Calculated properties

Formula	Space group	Theory	Remark	Formation energy [eV per atom]	experiment
Cs2AgAuTe2	P-6m2	DFT (PBEsol)	-	-0.65	-
Zr8Pt2AgAu	No. 139	PET-OMat-S (machine-learned potential)	-	-0.50	-
In8As7Sb	P-4m2	r2SCAN meta-GGA	-	-0.36	-
Zn4Al	No. 12	HSE06 hybrid DFT	-	0.04	-
W4Ti3	No. 160	HSE06 hybrid DFT	-	0.02	-
La3Tl2Ga	No. 164	DFT (PBEsol)	-	-0.47	-
NaInS2	No. 122	PET-OMAD-S (machine-learned potential)	-	-0.86	-
PtRh2	No. 63	TM	doubtful: it includes the strain energy of another functional's geometry	0.05	-
Hg2Mg3S3Te2	No. 160	MACE-MPA-0 (machine-learned potential)	-	-0.74	-
Mg2Zn3S2Te3	R3m	r2SCAN meta-GGA	-	-0.89	-
NaBa2AgBr6	No. 146	DFT (PBEsol)	-	-1.79	-
Ga2Al2P3N	No. 156	r2SCAN meta-GGA	-	-0.51	-
Zr2AuC	No. 194	r2SCAN meta-GGA	-	-0.79	-
Cu2IrZn	No. 123	RPA@PBEsol	doubtful: it includes the strain energy of another functional's geometry	-0.10	-
Fe4Al3	No. 139	PET-OMat-S (machine-learned potential)	-	-0.23	-
Ba4Si2Se3S5	No. 1	rev-vdW-DF2	doubtful: it includes the strain energy of another functional's geometry	-1.66	-
YOs2GeAs	No. 107	DFT-LDA	doubtful: it includes the strain energy of another functional's geometry	-0.42	-
HfNb2C3	No. 164	MS1	-	-0.50	-
Mo2IrRh	No. 65	HSE06 hybrid DFT	-	-0.29	-
CuPbGeAs3	P1	r2SCAN meta-GGA	-	-0.01	-
RbK2TlI4	P2/m	DFT (PBEsol)	-	-1.41	-
Sr3Fe2O5	No. 71	vdW-DF-C09	doubtful: it includes the strain energy of another functional's geometry	-2.41	-
NaLi2AsBr6	No. 148	PET-OMat-S (machine-learned potential)	-	-1.23	-
InSbSe2	R-3m	PET-OMat-S (machine-learned potential)	-	-0.31	-
RuRhAl2	No. 123	r2SCAN meta-GGA	-	-1.00	-
Ag3Sb	No. 59	WC	doubtful: it includes the strain energy of another functional's geometry	0.03	formation enthalpy 1.13 kJ/mol, or 0.002928 eV/atom (powder, EMF of galvanic cells)
Ge3P4	No. 215	DFT-LDA	doubtful: it includes the strain energy of another functional's geometry	0.03	-
LaAgAs	No. 194	DFT-LDA	-	-0.84	-
KHCl2	No. 140	r²SCAN+D4	-	-1.48	-
Nb4AuC2S	No. 187	DFT (PBEsol)	-	-0.73	-
B3N2As	No. 21	rev-vdW-DF2	-	-0.24	-
RhIn2	No. 140	AM05	-	-0.32	-